Formula & Space group & measured & Functional & Remark & Result \\
\hline
Ag$_{3}$F$_{14}$V$_{2}$ & No. 143 & - & r²SCAN+U & the magnetic order is undecided & largest site-resolved magnetic moment 0.34 Bohr magnetons; magnetic polarization J 0.04 T; E(lowest non-FM order) − E(FM) 0.0 meV per magnetic atom \\
LiMn$_{2}$NS & No. 123 & - & r²SCAN & - & largest site-resolved magnetic moment 3.67 Bohr magnetons; magnetic polarization J 0.00 T; E(lowest non-FM order) − E(FM) -364 meV per magnetic atom \\
potassium titanium fluoride (KTiF4) & P4/mmm, no. 123 & - & HSE06+D3 & - & largest site-resolved magnetic moment 0.69 Bohr magnetons; magnetic polarization J 0.00 T; E(lowest non-FM order) − E(FM) -27 meV per magnetic atom \\
C$_{2}$Mn$_{3}$N$_{4}$O & No. 160 & - & r²SCAN & - & largest site-resolved magnetic moment 4.11 Bohr magnetons; magnetic polarization J 0.00 T; E(lowest non-FM order) − E(FM) -135 meV per magnetic atom \\
Ge$_{4}$Li$_{3}$Mn$_{4}$Ni$_{5}$ & No. 215 & - & r²SCAN & - & largest site-resolved magnetic moment 3.74 Bohr magnetons; magnetic polarization J 0.99 T; unsigned degree of spin polarisation at E$_{F}$ 16 %; E(lowest non-FM order) − E(FM) 164 meV per magnetic atom \\
aluminum molybdenum chloride (AlMoCl6) & P2/c, no. 13 & - & r²SCAN+rVV10 & - & largest site-resolved magnetic moment 1.92 Bohr magnetons; magnetic polarization J 0.00 T; E(lowest non-FM order) − E(FM) -88 meV per magnetic atom \\
AlRu$_{3}$Y$_{2}$ & No. 194 & - & PBEsol & the magnetic order is undecided & largest site-resolved magnetic moment 0.38 Bohr magnetons; magnetic polarization J 0.13 T; unsigned degree of spin polarisation at E$_{F}$ 19 %; E(lowest non-FM order) − E(FM) 1 meV per magnetic atom \\
FeO & P21/c & FeO (Fm-3m): ordered moment 4.03 μB (for Fe, for the composition Fe₀.₉₉O, at 8 K, by neutron diffraction, on a powder) & r²SCAN+U & - & largest site-resolved magnetic moment 3.30 Bohr magnetons; magnetic polarization J 0.00 T; E(lowest non-FM order) − E(FM) -81.6 meV per magnetic atom \\
O$_{6}$ReSr$_{2}$Tc & No. 87 & - & r²SCAN & - & largest site-resolved magnetic moment 1.42 Bohr magnetons; magnetic polarization J 0.00 T \\
Li2Ni2TeO6 & C2 & - & r²SCAN+U & - & largest site-resolved magnetic moment 1.68 Bohr magnetons; magnetic polarization J 0.00 T; E(lowest non-FM order) − E(FM) -3.3 meV per magnetic atom \\
F$_{2}$O$_{6}$V$_{7}$ & No. 166 & - & r²SCAN+U+rVV10 & the magnetic order is undecided & largest site-resolved magnetic moment 2.19 Bohr magnetons; magnetic polarization J 0.00 T \\
CoF$_{3}$K$_{4}$O$_{2}$ & No. 129 & - & r²SCAN & - & largest site-resolved magnetic moment 2.58 Bohr magnetons; magnetic polarization J 0.00 T; E(lowest non-FM order) − E(FM) -168 meV per magnetic atom \\
CoSc$_{3}$Si$_{3}$ & No. 12 & - & r²SCAN & the magnetic order is undecided & largest site-resolved magnetic moment 0.70 Bohr magnetons; magnetic polarization J 0.00 T; unsigned degree of spin polarisation at E$_{F}$ 0.0 %; E(lowest non-FM order) − E(FM) -1 meV per magnetic atom \\
Br$_{2}$Ce$_{3}$O$_{3}$ & No. 129 & - & r²SCAN+rVV10 & - & largest site-resolved magnetic moment 1.08 Bohr magnetons; magnetic polarization J 0.28 T; E(lowest non-FM order) − E(FM) 0.0 meV per magnetic atom \\
BrIV & No. 74 & - & r²SCAN+U & - & largest site-resolved magnetic moment 2.62 Bohr magnetons; magnetic polarization J 0.00 T; E(lowest non-FM order) − E(FM) -2 meV per magnetic atom \\
Fe$_{3}$O$_{12}$PdY$_{4}$ & No. 14 & - & r²SCAN & - & largest site-resolved magnetic moment 3.77 Bohr magnetons; magnetic polarization J 0.00 T; E(lowest non-FM order) − E(FM) -172 meV per magnetic atom \\
Co$_{6}$Mn$_{3}$Sn$_{2}$Te & No. 71 & - & r²SCAN & - & largest site-resolved magnetic moment 3.54 Bohr magnetons; magnetic polarization J 1.24 T; unsigned degree of spin polarisation at E$_{F}$ 94 %; E(lowest non-FM order) − E(FM) 131.8 meV per magnetic atom \\
copper manganese arsenide (MnCuAs) & No. 189 & MnCuAs (Pnma): ordered moment 4.3 μB (for Mn, give or take 0.2, at 6 K, by neutron diffraction, on a single crystal of Cu₀.₉₈Mn₀.₉₆As) & PBE & - & largest site-resolved magnetic moment 3.67 Bohr magnetons; magnetic polarization J 0.00 T; unsigned degree of spin polarisation at E$_{F}$ 0.0 %; E(lowest non-FM order) − E(FM) -177 meV per magnetic atom \\
CmSbBr6 & R3 & - & r²SCAN+rVV10 & the magnetic order is undecided & largest site-resolved magnetic moment 6.74 Bohr magnetons; magnetic polarization J 0.29 T; E(lowest non-FM order) − E(FM) 0.0 meV per magnetic atom \\
B$_{2}$Co$_{5}$Ti$_{3}$ & No. 127 & - & r²SCAN & - & largest site-resolved magnetic moment 0.97 Bohr magnetons; magnetic polarization J 0.00 T; unsigned degree of spin polarisation at E$_{F}$ 0.0 %; E(lowest non-FM order) − E(FM) -8 meV per magnetic atom \\
HO$_{3}$U & No. 8 & - & r²SCAN+rVV10 & - & largest site-resolved magnetic moment 0.86 Bohr magnetons; magnetic polarization J 0.00 T; E(lowest non-FM order) − E(FM) -2 meV per magnetic atom \\
AgCuBr4 & P-1 & - & r²SCAN+rVV10 & the magnetic order is undecided & largest site-resolved magnetic moment 0.46 Bohr magnetons; magnetic polarization J 0.02 T; E(lowest non-FM order) − E(FM) -3 meV per magnetic atom \\
Ba2MgOsO6 & Fm-3m & - & r²SCAN & - & largest site-resolved magnetic moment 0.90 Bohr magnetons; magnetic polarization J 0.18 T; unsigned degree of spin polarisation at E$_{F}$ 100 %; E(lowest non-FM order) − E(FM) 20 meV per magnetic atom \\
sodium hexafluoromanganate(III) (Na$_{3}$MnF$_{6}$) & No. 2 & - & r²SCAN+U & the magnetic order is undecided & largest site-resolved magnetic moment 3.30 Bohr magnetons; magnetic polarization J 0.38 T; E(lowest non-FM order) − E(FM) 0.0 meV per magnetic atom \\
Zr2TiI6 & P21/m & - & r²SCAN+rVV10 & - & largest site-resolved magnetic moment 1.14 Bohr magnetons; magnetic polarization J 0.00 T \\
KNiO$_{9}$P$_{3}$ & No. 146 & - & r²SCAN & the magnetic order is undecided & largest site-resolved magnetic moment 1.71 Bohr magnetons; magnetic polarization J 0.11 T; E(lowest non-FM order) − E(FM) 0.0 meV per magnetic atom \\
CuLiMnS$_{2}$ & No. 43 & - & r²SCAN & - & largest site-resolved magnetic moment 4.05 Bohr magnetons; magnetic polarization J 0.00 T; E(lowest non-FM order) − E(FM) -124 meV per magnetic atom \\
LiFe3O6 & R3 & - & r²SCAN & - & largest site-resolved magnetic moment 3.69 Bohr magnetons; magnetic polarization J 0.37 T; E(lowest non-FM order) − E(FM) -289 meV per magnetic atom \\
CuAuO2 & C2/m & - & r²SCAN & the magnetic order is undecided & largest site-resolved magnetic moment 0.19 Bohr magnetons; magnetic polarization J 0.07 T; unsigned degree of spin polarisation at E$_{F}$ 74 %; E(lowest non-FM order) − E(FM) 0.0 meV per magnetic atom \\
CrF$_{4}$K & No. 189 & - & r²SCAN & - & largest site-resolved magnetic moment 2.32 Bohr magnetons; magnetic polarization J 0.00 T; E(lowest non-FM order) − E(FM) -21 meV per magnetic atom \\
AsFe$_{3}$ & No. 139 & - & r²SCAN & - & largest site-resolved magnetic moment 2.88 Bohr magnetons; magnetic polarization J 1.91 T; unsigned degree of spin polarisation at E$_{F}$ 60 %; E(lowest non-FM order) − E(FM) 84 meV per magnetic atom \\
FeNaNbO$_{4}$ & No. 8 & - & r²SCAN+U & - & largest site-resolved magnetic moment 3.37 Bohr magnetons; magnetic polarization J 0.00 T; E(lowest non-FM order) − E(FM) -25 meV per magnetic atom \\